First-principles data

r2SCAN run on Al7InN8 (Cm), neutral V_Al defect (site 4 of 5), calculated in a cell of 32 atoms finished: net spin magnetization integrated over the cell = 3 μ_B, maximum local spin moment = 0.613 μ_B
r2SCAN run on InZnZr4C2 (P-6m2) finished: length of lattice vector a = 3.337 Å, unit-cell parameter c = 14.73 Å
WC run on Cd4ZnHgS6 (Cm) finished: computed Eg = 0.71 eV
TASK run on Al4GaPSb4 (Cm), neutral Al_Sb defect (next to 3 Al and 1 Ga), calculated in a cell of 30 atoms (remark: doubtful: the moment doesn't fit the electron count, so bands are partly filled on this k-mesh) finished: computed maximum bandgap in the neighbourhood of the Fermi energy = 0.405 eV, computed energy gap between occupied and unoccupied states = 0.000 eV
rev-vdW-DF2 run on rock-salt ScN (Fm-3m) finished: computed energy gap between occupied and unoccupied states = 0.000 eV
HSE06 run on LiO (C2/m), Mg_Li defect, with 6.25% magnesium finished: computed maximum bandgap in the neighbourhood of the Fermi energy = 3.063 eV, computed energy gap between occupied and unoccupied states = 3.063 eV, net spin magnetization integrated over the cell = 1 μ_B, maximum local spin moment = 0.490 μ_B [observed: undoped LiO (P63/mmc): optical gap 3.0 eV (powder, 295 K, UV/Vis diffuse reflectance)]
PET-MAD-S 1.6 (machine-learned potential) run on VTi7CN7 (R3m) finished: formation energy per atom = -1.79 eV per atom
r2SCAN+rVV10 run on Al2Cu5V (Pmmm), neutral Al_Cu defect (next to 4 Al, 2 Cu and 2 V), calculated in a cell of 32 atoms finished: N(E) within ~0.4 eV of EF = 0.316 states/eV per atom, net spin magnetization integrated over the cell = 0.000 μ_B, maximum local spin moment = 1.961 μ_B
r2SCAN run on Mg2Zn4S5Se (Cm), neutral S vacancy (site 3 of 5), 36-atom cell, from the pure elements finished: E_f = 4.11 eV
MS-PBEl run on UB12 (Fm-3m) finished: N(E) within ~0.4 eV of EF = 0.326 states/eV per atom
HSE03 run on Zn2Cd2MgSe5 (11-20) (R3m), 8.3 Å slab (remark: doubtful: it includes the strain energy of another functional's geometry) finished: surface energy γ = 0.32 J m⁻²
HSE06 run on rock salt PuTe finished: N(E) within ~0.2 eV of EF = 0.535 states/eV per atom, spin polarization ratio near the Fermi energy = 74.76 %, maximum local spin moment = 5.309 μ_B
HSE06 run on Al7As3Sb4 (R3m), neutral Sb_As defect (site 2 of 3), calculated in a cell of 42 atoms finished: computed maximum bandgap in the neighbourhood of the Fermi energy = 1.129 eV, computed energy gap between occupied and unoccupied states = 1.129 eV
r2SCAN run on PdMnO4, F_O defect (next to 2 Mn and 1 Pd) in a sheet, substitution level 1/24 (remark: not the ground state) finished: net spin magnetization integrated over the cell = 17 μ_B, maximum local spin moment = 2.712 μ_B
MACE-MPA-0 (machine-learned potential) run on SiGeO4 (C2) finished: cell volume per atom = 14.6 Å³/atom
MS2 run on Ru6NbTa5 (C2/m) finished: N(E) within ~0.4 eV of EF = 0.660 states/eV per atom
HSE06 run on ZrNa2Ge2SO6 (P1), two solute atoms far from each other finished: computed maximum bandgap in the neighbourhood of the Fermi energy = 4.724 eV, computed energy gap between occupied and unoccupied states = 4.724 eV
HISS run on GaSc3Y2N6 (100) (C2/m), 13.7 Å slab finished: computed minimum direct band gap = 2.025 eV
HSE06 run on Pd2RhV2 (I4/mmm) (remark: doubtful: it includes the strain energy of another functional's geometry) finished: formation energy per atom = -0.40 eV per atom
PET-OMat-S (machine-learned potential) run on CuPt3Ba2Ge4 (P-4m2), neutral Cu_Pt defect (4-fold site), 30-atom supercell, elemental reference states finished: E_f = 0.99 eV
BEEF-vdW run on Y3O (R-3c), P_O defect, substitution level 1/8 finished: N(E) within ~0.4 eV of EF = 1.115 states/eV per atom
PBEsol+DMFT run on IrCr3 (Immm) finished: largest screened d-shell local moment in the paramagnetic phase = 0.264 μ_B, maximum equal-time d-shell moment = 2.009 μ_B, quasi-particle mass in units of the bare band mass = 1.271
WC run on Zn2Hf3 (110) (P4/mmm), 9.1 Å slab (remark: doubtful: it includes the strain energy of another functional's geometry) finished: surface energy γ = 2.15 J m⁻²
r2SCAN run on RuSr2NaO6 (P21/c), neutral Ru_Na defect, 40-atom supercell, elemental reference states finished: E_f = -1.94 eV